crystal & symmetry & case & theory & remark & result & lab value \\
\hline
FeCo3PtNi3 & Pmm2 & -2.4% uniaxial strain along [010] & DFT (PBEsol) & - & volume 11.1 Å³ per atom & - \\
monoclinic sodium manganese dioxide & - & - & DFT (PBE) & not the ground state & density 4.018 g/cm³; mean distance to the nearest neighbour 2.045 Å; lattice constant a 5.873 Å; lattice constant b 2.875 Å; lattice constant c 5.919 Å; β of the conventional cell 114.6 ° & a = 5.663, b = 2.86, c = 5.804 Å (X-ray powder diffraction, on the paper's own axes); NaMnO2 (β, Pmmn): density 4.2 g/cm³ \\
CdSn₂GeO₄ & Cm, No. 8 & at 1.5 GPa & rev-vdW-DF2 & - & volume 15.4 Å³ per atom & - \\
antifluorite lithium selenide & Fm3̄m, No. 225 & +1% (110) biaxial strain & GW (G0W0 from PBE) & - & calculated band gap 4.49 eV & - \\
SnSiS₂Se₂ & - & 2D slab & HSE06 hybrid DFT & doubtful & ionization potential 6.57 eV & - \\
titania & C2/c, No. 15 & - & DFT (PBE) & - & density 1.786 g/cm³; mean distance to the nearest neighbour 1.820 Å; lattice constant a 10.29 Å; lattice constant b 5.944 Å; lattice constant c 10.29 Å; β of the conventional cell 109.5 ° & TiO2 (phase not stated): density 4.23 g/cm³ (fully dense) \\
LuAl3O6 & R3 & - & DFT (PBEsol) & - & calculated band gap 4.70 eV & - \\
SnWO₅ & Pm, No. 6 & -1.2% [001] uniaxial strain & DFT (PBE) & - & energy relative to the unstrained cell 0.711 meV/atom; uniaxial stress, positive in tension -1.034 GPa & - \\
Rb₄PtPdF₁₂ & R3̄m, No. 166 & -2.4% (0001) biaxial strain & DFT (PBEsol) & - & calculated band gap 1.48 eV & - \\
Na₂MnGeS₄ & I4̄2m, No. 121 & - & DFT (PBEsol) & - & net magnetic moment 0.00 μB per atom & - \\
VMoN₂ & P3̄m1, No. 164 & +1.5% (0001) biaxial strain & DFT (PBEsol) & - & lowest optical phonon at the zone centre (negative if imaginary) 227.0 cm⁻¹ & - \\
HfSnTe₄ & P3̄m1, No. 164 & - & r2SCAN+rVV10 & - & density of states within about 0.2 eV of the Fermi level 0.228 states/eV per atom; shear modulus (Hill average) 14.55 GPa; Young's modulus (Hill average) 36.87 GPa; elastic constant C11 77.08 GPa; elastic constant C12 24.43 GPa; elastic constant C13 10.99 GPa & - \\
Sc₂InN₃ & C2/m, No. 12 & - & DFT (PBEsol) & - & mean electron effective mass 0.40 electron masses & - \\
BaSrMg₄Bi₄ & P3̄m1, No. 164 & -1.2% [11̄00] uniaxial strain & DFT (PBE) & - & hole mass (harmonic mean over directions) 0.084 m_e; energy relative to the unstrained cell 0.795 meV/atom; uniaxial stress, positive in tension -0.615 GPa & - \\
rhombohedral BTO & - & - & B3LYP & - & calculated smallest direct gap 4.515 eV & BaTiO3 (tetragonal, P4mm): smallest direct gap 3.05 eV (single crystal, 298 K, from k^2 extrapolation, optical absorption edge) \\
RbPbI2Br & Pmmm & at 6 GPa & optB88-vdW & - & mean electron effective mass 0.26 electron masses & - \\
NbSi₃C₄ & P3m1, No. 156 & - & PET-OMAD-S (machine-learned potential) & without LO-TO splitting & highest zone-center phonon frequency 866 cm⁻¹ & - \\
Sn2Ge2S4TeSe3 & - & sheet, -1.6% biaxial strain in its plane & DFT (PBEsol) & - & energy relative to the unstrained cell 6.431 meV/atom; mean in-plane stress, positive in tension -1.653 N/m & - \\
L10 NiFe & P4/mmm, No. 123 & - & r2SCAN meta-GGA & - & volume 11.1 Å³ per atom & volume 11.49 Å³/atom (diffraction) \\
defect chalcopyrite zinc thiogallate & - & +1% [100] uniaxial strain & DFT-LDA & - & calculated smallest direct gap 2.171 eV & - \\
Sn₂SSe & - & 2D slab, uniaxial strain of -1.2% parallel to the shortest primitive vector & DFT (PBE) & without LO-TO splitting & highest zone-center phonon frequency 264 cm⁻¹ & - \\
KAg₂PS₄ & I4̄2m, No. 121 & at 6 GPa & DFT (PBEsol) & - & volume 19.4 Å³ per atom & KAg2PS4 (I-42m) at ambient pressure: volume 22.56 Å³/atom (diffraction) \\
BiAlPAs & P3m1 & on the lattice of InAlPAs & MACE-MPA-0 (machine-learned potential) & without LO-TO splitting & highest zone-center phonon frequency 415 cm⁻¹ & - \\
TiTaW₂ & Cmm2, No. 35 & - & PET-OMat-S (machine-learned potential) & - & shear modulus (Hill average) 55.97 GPa; Young's modulus (Hill average) 153.7 GPa; Poisson's ratio (Hill average) 0.373; longitudinal speed of sound in a polycrystal 4.328 km/s; transverse speed of sound in a polycrystal 1.948 km/s; elastic Debye temperature 255.4 K & - \\
chromium tantalate & Pmn2₁, No. 31 & in the ferromagnetic phase & r2SCAN meta-GGA & doubtful: it includes the strain energy of another functional's geometry & formation energy -2.65 eV per atom & - \\
LaBiAl2O6 & I-42m & - & vdW-DF-cx & - & volume 10.9 Å³ per atom & - \\
1H-CaAlSi & - & +1% (0001) biaxial strain & DFT (PBE) & - & lattice constant a 4.247 Å; lattice constant c 4.351 Å; density 2.324 g/cm³; mean distance to the nearest neighbour 2.727 Å; shortest distance from Ca to its first shell of neighbours 3.278 Å; longest distance from Ca to its first shell of neighbours 3.278 Å & unstrained CaAlSi (hexagonal 1H, flat AlSi planes, P-6m2): a = 4.196, c = 4.414 Å (single crystal, synchrotron x-ray and neutron diffraction) \\
GeSb₂Se₂Te₂ & - & 2D slab & HSE06@PBE & doubtful: the step to a band edge, which was taken from another method's bands, may not hold here & calculated band gap 0.95 eV & - \\
Nb₃V₂CN₄ & Amm2, No. 38 & +4.5% (010) biaxial strain & DFT (PBE) & - & density of states within about 0.2 eV of the Fermi level 0.428 states/eV per atom & - \\
SrSbSe₂F & P4/nmm, No. 129 & - & PBE+D3(BJ) & - & lattice constant a 4.076 Å; lattice constant c 14.27 Å; density 5.412 g/cm³; mean distance to the nearest neighbour 2.599 Å; shortest distance from Sb to its first shell of neighbours 2.549 Å; longest distance from Sb to its first shell of neighbours 2.549 Å & a = 4.193, c = 14.214 Å (powder diffraction) \\
SnGeBi₄Te₈ & - & 2D slab, uniaxial strain of +1% parallel to the shortest primitive vector & DFT (PBEsol) & - & transverse strain in the plane -0.243 % & - \\
GaAl3AsSb3 & Cm & -2% biaxial strain in the (100) plane & DFT (PBEsol) & - & mean electron effective mass 0.07 electron masses & - \\